Simulation summary

Crystal	Symmetry	System	Theory	Remark	Result	observed
BeZn3S3Se	R3m	-	DFT-PBEsol	-	C13 45.27 GPa; C33 156.6 GPa; C44 31.01 GPa; Poisson's ratio (Voigt–Reuss–Hill average) 0.300; speed of sound (longitudinal, polycrystalline) 5.447 km/s; polycrystalline transverse sound velocity 2.911 km/s	-
rhombohedral Na7BiO6	R3, #146	-	GW (G0W0 from r2SCAN)	-	theoretical band gap 3.26 eV	-
trigonal Cd2ZnSe2Te	P3m1, #156	-	SCAN0	-	theoretical band gap 2.23 eV	-
hexagonal BaZnOS	P6_3mc, #186	-	DFT-PBEsol	-	min. optical phonon freq. at Γ (imag. as negative) 50.04 1/cm; mean electronic dielectric constant ε∞ 5.148; orientationally averaged refractive index in the long-wavelength limit 2.269; birefringence (ne − no) -0.243	-
orthorhombic MnAlPb	Pnma, #62	-	DFT-PBEsol	-	magnetic moment per atom 0.93 μ_B/atom	-
wolframite-type ScNbO4	P2/c	-1% uniaxial strain along [001]	HISS	-	theoretical band gap 6.10 eV	unstrained ScNbO4 (monoclinic wolframite-type, P2/c): band gap 4.8 eV (powder, UV-vis diffuse reflectance)
monoclinic SrCuBiTe3	P2_1/m, #11	-	PET-OMat-S (machine-learned potential)	-	bulk elastic modulus 31 GPa	-
MnNi2Ga	P4/mmm	-	r2SCAN-L	-	magnetic moment per atom 1.14 μ_B/atom	MnNi2Ga (Fm-3m): saturation moment per atom 1 μB (bulk samples)
tetragonal Mg2LaZn2	I4/mmm, #139	-	HISS+SOC	-	electronic density of states near the Fermi level (within about 0.2 eV) 0.594 states/eV per atom	-
Al5P2Sb3	Imm2	-	DFT (r2SCAN)	-	formation enthalpy -0.41 eV per atom	-
TiTaMo2O6	R3	on the lattice of TiVMo2O6	DFT (r2SCAN)	-	electronic density of states near the Fermi level (within about 0.2 eV) 0.686 states/eV per atom	-
tetragonal HfCu	P4/nmm, #129	at the lattice parameters of HfPd	DFT (r2SCAN)	without LO-TO splitting	highest Γ-point phonon frequency 153 1/cm	-
Ag4AuSn	C2	-3.6% uniaxial strain along [001]	WC	-	electronic density of states near the Fermi level (within about 0.2 eV) 0.281 states/eV per atom	-
Fe2Al3	P-3m1	-	DFT (LDA)	-	electronic density of states near the Fermi level (within about 0.4 eV) 0.919 states/eV per atom; largest single-site spin moment (m_max) 1.237 Bohr magnetons	-
cubic Pb	Fm-3m, #225	-	DFT (LDA)	-	electronic density of states near the Fermi level (within about 0.4 eV) 0.471 states/eV per atom; isotropic shear modulus μ (Hill approximation) 12.88 GPa; Young's modulus (Voigt–Reuss–Hill average) 35.71 GPa; C11 60.29 GPa; C12 48.20 GPa; C44 21.26 GPa	shear modulus 5.4 GPa (approximate), Young's modulus 16 GPa (fcc, 298 K), C11 48.8 GPa (single crystal, 293 K, isothermal), C12 42.31 GPa (fcc, single crystal, 296 K, adiabatic), C44 14.4 GPa (single crystal, 293 K, adiabatic, vibrating rod resonance)
cubic SrCa3Ag	Pm-3m, #221	-	BEEF-vdW	-	bulk elastic modulus 19 GPa	-
hexagonal Sc3AlB8	P6/mmm, #191	-	DFT (r2SCAN)	-	C33 405.9 GPa; C44 146.3 GPa; ω_max(Γ) of the simulation cell 851.3 1/cm; ΔH_mix relative to ScB2 (P6/mmm) and AlB2 (P6/mmm) -11.94 meV per atom; Poisson's ratio (Voigt–Reuss–Hill average) 0.145; speed of sound (longitudinal, polycrystalline) 11.18 km/s	-
monoclinic Pt6CdAg3	Pm, #6	-	hybrid DFT (HSE06)	-	formation enthalpy -0.12 eV per atom	-
tetragonal CaLaRu2Sn2	P4mm, #99	-	DFT-PBEsol	-	volume 23.7 Å³/atom	-
Zr3TeS3Se2	Cm	-	DFT (LDA)	-	formation enthalpy -1.49 eV per atom	-
rhombohedral PbCdSe2	R-3m, #166	uniaxially strained by +2% along [0001]	DFT-PBEsol	-	strain-induced change in total energy 1.575 meV per atom; uniaxial stress σ (positive in tension) 1.082 GPa	-
rhombohedral Ti2SnN	R3m, #160	-	HSE12s	-	volume 14.0 Å³/atom	-
monoclinic SnZn3Se2STe	Cm, #8	-	PBEsol+D3	-	directional harmonic mean hole mass ⟨1/mh*⟩⁻¹ 0.622 mₑ	-
trigonal ordered ZnSe0.5Te0.5	P3m1, #156	-	SG4	-	Debye temperature from elastic wave velocities 236.1 K	-